DFT results

- Co<sub>13</sub>Fe<sub>4</sub>Nd<sub>2</sub> [R3m]: DFT-r2SCAN (remark: 4f moments left out) net magnetic moment 1.7 μB per atom
- In<sub>2</sub>Pd<sub>3</sub>Ba [P6/mmm]: DFT-r2SCAN net magnetic moment 0.0 μB per atom
- NbSc<sub>5</sub>N<sub>6</sub> [C2/m]: DFT-r2SCAN net magnetic moment 0.0 μB per atom
- Ir<sub>2</sub>La<sub>3</sub> [R-3]: DFT-r2SCAN net magnetic moment 0.0 μB per atom
- Ti<sub>8</sub>ON<sub>3</sub> [C2/m]: DFT-PBEsol net magnetic moment 0.0 μB per atom
- barium hexafluoronickelate(IV) [R-3m]: DFT-r2SCAN net magnetic moment 0.0 μB per atom
- CsLaZnS3 [Cmcm]: r²SCAN+rVV10 net magnetic moment 0.0 μB per atom
- Al<sub>20</sub>V<sub>2</sub>Er [Fd-3m]: DFT-r2SCAN (remark: 4f moments left out) net magnetic moment 0.0 μB per atom
- Ti<sub>4</sub>Sc<sub>2</sub>O<sub>9</sub> [P-3c1]: DFT-r2SCAN (remark: the magnetic order is undecided) net magnetic moment 0.1 μB per atom
- gamma-brass (Zn<sub>8</sub>Cu<sub>5</sub>): DFT-r2SCAN net magnetic moment 0.0 μB per atom
- Co<sub>2</sub>ThGe<sub>2</sub> [I4/mmm]: DFT-r2SCAN net magnetic moment 0.4 μB per atom
- Sr7ScRh8Te8O48 [C2]: DFT-r2SCAN (remark: the magnetic order is undecided) net magnetic moment 0.1 μB per atom
- FeLi<sub>3</sub>K<sub>2</sub>O<sub>4</sub> [P2<sub>1</sub>/c]: r²SCAN+U net magnetic moment 0.0 μB per atom
- CsPtGe [Cmce]: DFT-r2SCAN net magnetic moment 0.0 μB per atom
- Ir<sub>3</sub>MnTb<sub>2</sub> [P6<sub>3</sub>/mmc]: DFT-r2SCAN (remark: 4f moments left out) net magnetic moment 0.0 μB per atom
- Ti2In2N [R-3m]: DFT-PBEsol net magnetic moment 0.0 μB per atom
- Ca<sub>4</sub>SrO<sub>5</sub> [C2/m]: DFT-r2SCAN net magnetic moment 0.0 μB per atom
- Ga<sub>3</sub>Mn<sub>2</sub> [I4/mmm]: DFT-r2SCAN net magnetic moment 0.0 μB per atom
- Ba3InN [C2/m]: r²SCAN+rVV10 net magnetic moment 0.0 μB per atom
- Ti2PdAl3 [P63/mmc]: DFT-r2SCAN net magnetic moment 0.4 μB per atom
- Nb5Te [Cmmm]: r²SCAN+rVV10 net magnetic moment 0.0 μB per atom
- chromium diselenide [P-3m1]: optB88-vdW net magnetic moment 0.7 μB per atom
- BiScS3 [R3c]: DFT-r2SCAN net magnetic moment 0.0 μB per atom
- Heusler MnFe<sub>2</sub>Ge: DFT-r2SCAN net magnetic moment 0.0 μB per atom [expt.: MnFe2Ge (hexagonal DO19, P63/mmc): saturation moment per atom = 1.212 μB (5 K, vibrating sample magnetometry)]
- ZrPbS<sub>3</sub> [Pnma]: DFT-r2SCAN net magnetic moment 0.0 μB per atom
- Rh<sub>3</sub>Li<sub>2</sub>B<sub>2</sub> [Pbam]: DFT-r2SCAN net magnetic moment 0.0 μB per atom
- Au<sub>2</sub>Ag<sub>2</sub>Pd [C2/m]: DFT-r2SCAN net magnetic moment 0.0 μB per atom
- NaLi₂AsO₄ [Pmn2₁]: r²SCAN+rVV10 net magnetic moment 0.0 μB per atom